ordered Zr0.5Ti0.5O2 (I4_1md, No. 109), at 12 GPa by revTPSS => V/N 11.2 Å³ per atom
InHF2 (P63/mmc) by hybrid DFT (HSE06) => V/N 19.8 Å³ per atom
Fe3Co3Ni2 (Fmmm) by DFT (PBEsol) => V/N 10.7 Å³ per atom
HfSn2SSe5 (P3m1, No. 156), +0.75% uniaxial strain along [1-100] by r2SCAN+D3(BJ) => V/N 25.5 Å³ per atom
C10H4F2O2Se (Pnma) by optPBE-vdW => V/N 11.7 Å³ per atom
IrGa2 (Fm-3m) by DFT (r2SCAN) => V/N 16.9 Å³ per atom [experiment: IrGa2 (Cmcm): volume 15.32 Å³/atom (diffraction)]
ZrTi6C2N5 (Cm) by DFT (PBEsol) => V/N 9.9 Å³ per atom
Au2GaGe2 (Cmc2_1, No. 36) by hybrid DFT (HSE06) => V/N 20.9 Å³ per atom
WSSe (P-6m2, No. 187), -1% biaxial strain in the (0001) plane by GFN1-xTB (tight binding) (remark: doubtful: it relaxed to a cell whose proportions differ from the given one's by over 8%) => V/N 17.5 Å³ per atom
B2 MgLa (Pm-3m, No. 221) by DFT (r2SCAN) => V/N 31.6 Å³ per atom [experiment: volume 31.05 Å³/atom (diffraction)]
TaNbO5 (Cm) by DFT (r2SCAN) (remark: doubtful: it relaxed to a cell whose proportions differ from the given one's by over 8%) => V/N 17.3 Å³ per atom
CuZr2Sb3 (P-4m2) by DFT (PBEsol) => V/N 21.4 Å³ per atom [experiment: volume 22.51 Å³/atom (diffraction)]
27H-SiC by r2SCAN+D4 => V/N 10.3 Å³ per atom [experiment: SiC (24-layer polytype, R3m): volume 10.37 Å³/atom (diffraction)]
Cu5AgP (P4/mmm, No. 123) by DFT (PBEsol) => V/N 13.1 Å³ per atom
VPdAu (Pmmm, No. 47), -1% uniaxial strain along [001] by PET-OMat-S (machine-learned potential) => V/N 15.2 Å³ per atom
Ag3BiSe4 (I-42m) by PET-MAD-S 1.6 (machine-learned potential) => V/N 28.5 Å³ per atom
GaScAl2N4 (I-4m2, No. 119) by DFT (r2SCAN) => V/N 9.4 Å³ per atom
In2AlN2As (P3m1) by PET-OMAD-S (machine-learned potential) => V/N 17.4 Å³ per atom
Sn2GeC (I-42d, No. 122) by DFT-LDA => V/N 21.2 Å³ per atom
La2OsRhSi4 (Amm2, No. 38), +1% uniaxial strain along [100] by DFT (r2SCAN) => V/N 19.2 Å³ per atom
V2FeIr9 (P4/mmm) by hybrid DFT (HSE06) (remark: not the ground state) => V/N 13.7 Å³ per atom
Sm2CrMoO8 (I-4m2, No. 119), +3% uniaxial strain along [001] by DFT (PBEsol) => V/N 14.8 Å³ per atom
Ti4NbCo5 (P4/mmm), at 16 GPa by MACE-MPA-0 (machine-learned potential) => V/N 12.4 Å³ per atom
La3In3ZrTe8 (R-3m, No. 166) by DFT (r2SCAN) => V/N 37.9 Å³ per atom
chalcopyrite CuInTe2 by DFT (r2SCAN) => V/N 30.3 Å³ per atom [experiment: volume 29.33 Å³/atom (diffraction)]
YRu2P2 (P4/nmm, No. 129) by DFT (r2SCAN) => V/N 15.8 Å³ per atom
Rb3SbSeTe3 (R3m) by hybrid DFT (HSE06) => V/N 43.1 Å³ per atom
Na5H4F (R-3m) by hybrid DFT (HSE06) => V/N 13.5 Å³ per atom
coloradoite (HgTe) by optPBE-vdW => V/N 37.4 Å³ per atom [experiment: volume 34.01 Å³/atom (diffraction)]
Ge3S2Te4 (P3m1, No. 156) by rev-vdW-DF2 => V/N 24.8 Å³ per atom
C3Si2 (Imma, No. 74) by GFN1-xTB (tight binding) => V/N 10.2 Å³ per atom
2H-VS2 (P6_3/mmc, No. 194) by DFT-LDA (remark: doubtful) => V/N 15.8 Å³ per atom